DFT results

Q: What does PBEsol give for a (113)-oriented Al$_{2}$Pd$_{13}$ surface (P$\bar{1}$)?
A: The work function φ is 5.19 eV.

Task: estimate the BEEF-vdW, on RPBE's structures result for a (116)-oriented Ir$_{2}$Nb surface (I4$_{1}$/amd).
Answer: adsorption energy ΔE$_{ads}$ of CO calculated with the BEEF-vdW functional -1.91 eV

Q: What does SCAN give for H-type La$_{2}$O$_{7}$Si$_{2}$?
A: The net magnetic moment μ is 0.00 μB per atom.

Q: What does r2SCAN give for C$_{2}$N$_{2}$S$_{2}$Sr (C2/c)?
A: The crystal density is 2.52 g cm⁻³, the energy relative to competing phases is 144 meV/atom and the energy of cohesion is 5.21 eV atom⁻¹.

Task: estimate the the study of adsorption in HSE06+D4 (starting from r²SCAN's structures) result for a (11$\bar{1}$)-oriented GaIr$_{2}$La$_{2}$ surface (C2/c).
Answer: HSE06+D4 adsorption energy of hydrogen -0.90 eV, HSE06+D4 adsorption energy of sulfur -3.24 eV and hydrogen adsorption energy minus sulfur adsorption energy using HSE06 with the D4 dispersion correction 2.34 eV

Task: estimate the HSE06 result for AgAuBa$_{4}$O$_{6}$ (Cmcm).
Answer: calculated band-gap energy 3.06 eV

Measurements on SZn (zincblende, F-43m) find a band gap of 3.66 eV (300 K).
Q: What does G₀W₀@r²SCAN give for 10H-SZn (start: r²SCAN)?
A: The minimum direct G0W0 band gap (r2SCAN starting point) is 3.68 eV and the ΔE$_{g}$ (direct minus fundamental, G0W0 from r²SCAN) is 0.00 eV.

Q: What does r2SCAN give for N$_{2}$TaY (R$\bar{3}$m)?
A: The ΔE$_{f}$ is -1.55 eV atom⁻¹.

Q: What does r2SCAN give for a (001)-oriented BN$_{2}$Ti$_{4}$ surface (P$\bar{1}$)?
A: The r2SCAN molecular adsorption energy of H$_{2}$ is -0.16 eV.

Task: estimate the G₀W₀@r²SCAN (with r²SCAN's spin-orbit coupling added) result for Ag$_{2}$O$_{4}$Se (Fddd).
Answer: calculated minimum direct band gap (G0W0+SOC) 2.33 eV and calculated E$_{g}$,dir − E$_{g}$ (G0W0+SOC) 0.00 eV

Q: What does r²SCAN+rVV10 give for Na$_{2}$O$_{9}$Te$_{4}$ (P$\bar{1}$)?
A: The crystal density is 5.17 g cm⁻³, the energy relative to competing phases is -9 meV/atom and the energy of cohesion is 3.88 eV atom⁻¹.

Task: estimate the r2SCAN result for Ni$_{2}$O$_{9}$V$_{4}$ (P$\bar{3}$c1).
Answer: volume per atom 9.7 Å³ per atom

As measured, AlNi (Pm-3m) has a work function of 4.8 eV (single crystal, (110) face).
Q: What does r2SCAN give for a (211)-oriented B2 AlNi surface (Pm$\bar{3}$m) (spin polarization neglected)?
A: The work function φ is 4.68 eV.

Task: estimate the r2SCAN result for Cu$_{2}$InZr$_{2}$ (P4$_{2}$/mnm) (remark: the magnetic order is undecided).
Answer: maximum local magnetic moment 0.22 μ_B, volume magnetization μ$_{0M}$ 0.11 T, unsigned degree of spin polarisation at E$_{F}$ 11 % and energy of the lowest non-ferromagnetic order relative to the ferromagnetic state 3 meV per magnetic atom

Task: estimate the the study of a defect (r²SCAN, against HSE06's band edges) result for an Ag interstitial in BaO$_{12}$Sr$_{3}$Ti$_{4}$ (I4mm).
Answer: mid-gap defect formation energy in the most favourable chemical-potential limit 4.64 eV and interstitial E$_{f}$ at E$_{F}$ = E$_{g}$/2 (elemental chemical potential) 4.64 eV

Task: estimate the r²SCAN+rVV10 result for a (100)-oriented SSi surface (Pnma).
Answer: surface energy 0.20 J/m2

Task: estimate the HSE06, as a correction to r²SCAN+rVV10 result for the (001) surface of Cu2CdSiSe3S (Cm).
Answer: IP (HSE06) 5.41 eV and E$_{vac}$ − E$_{CBM}$ (HSE06, most stable face) 3.57 eV

Q: What does r2SCAN give for CuNi$_{3}$O$_{6}$ (R3)?
A: The incompressibility is 226 GPa.

Q: What does r²SCANh give for Ag$_{8}$Al$_{7}$MgO$_{16}$ (P$\bar{3}$m1)?
A: The ΔE$_{f}$ is -2.09 eV atom⁻¹.

Task: estimate the r²SCAN+rVV10 result for CuPb$_{24}$Sn$_{7}$Te$_{32}$ (R3m).
Answer: net magnetic moment μ 0.00 μB per atom

In the lab, AuNb3 (Pm-3n) shows a volume of 17.66 Å³/atom (diffraction).
Q: What does r²SCAN+rVV10 give for AuNb$_{3}$ (Pm$\bar{3}$n)?
A: The volume per atom is 17.6 Å³ per atom.

Q: What does HSE06 give for Bi$_{4}$CsSe$_{7}$ (C2/m)?
A: The calculated min. direct gap is 1.50 eV and the calculated electronic band gap E$_{g}$ with SOC included is 0.96 eV.

Task: estimate the r2SCAN result for AgInTm$_{2}$ (P4/mmm).
Answer: modulus of rigidity (G) 34 GPa and modulus of elasticity in tension 89 GPa

Q: What does a Pourbaix diagram (r²SCAN, with tabulated energies of ions and oxides) give for Ni$_{12}$Pt$_{2}$Si$_{7}$ (P$\bar{6}$) (pH: 7)?
A: The aqueous decomposition free energy ΔG$_{pbx}$ at 1.23 V and pH 7 is 4.01 eV atom⁻¹, the proportion of atoms other than O and H forming aqueous or gaseous species at 1.23 V and pH 7 is 81 % and the V(O-containing solid products)/V(parent) at pH 7, E = 1.23 V is 0.6.

Task: estimate the r²SCAN+rVV10 result for BaO3 (Aea2).
Answer: modulus of rigidity (G) 19 GPa and modulus of elasticity in tension 52 GPa

Task: estimate the r2SCAN result for Ni3Sn-type MoRh$_{3}$.
Answer: ΔE$_{f}$ -0.26 eV atom⁻¹

Task: estimate the r²SCAN+rVV10 result for a (0001)-oriented Mn5Si3-type Si$_{3}$Zr$_{5}$ surface.
Answer: surface energy 2.09 J/m2

Q: What does r2SCAN give for Er$_{3}$F$_{3}$OS$_{2}$ (Cc)?
A: The modulus of rigidity (G) is 62 GPa and the modulus of elasticity in tension is 158 GPa.

Q: What does r2SCAN give for a H interstitial in Ga$_{2}$MgSc$_{2}$ (P4/mbm)?
A: The binding energy E$_{b}$ of one inserted H atom is 0.53 eV, the ΔV$_{rel}$(H_i) is -2.1 Å³ and the change in total magnetization of the cell upon insertion of one H atom is 0.00 μ_B.

Task: estimate the r²SCANh result for Bi2ZrO5 (Pnma).
Answer: ΔE$_{f}$ -2.13 eV atom⁻¹

Q: What does r2SCAN give for the (102) surface of UCoAs2 (P4/nmm)?
A: The work function φ is 3.86 eV.

Task: estimate the r2SCAN result for a (112)-oriented Ga$_{2}$Te$_{3}$ surface (Imm2) (remark: may be polar).
Answer: surface energy 0.32 J/m2